Simulation summary

In the lab, TiCu2Al (Fm-3m) shows a volume of 13.66 Å³/atom (diffraction). Calculations on TiCu2Al (P4/mmm, tetragonal) with r2SCAN+rVV10 yield a V/N of 13.6 Å3/atom.

With HSE06+D3(BJ), we obtain for Ga2Sb2S3Te3 (R-3m, rhombohedral) a density of states within about 0.2 eV of the Fermi energy of 0.155 states/eV per atom.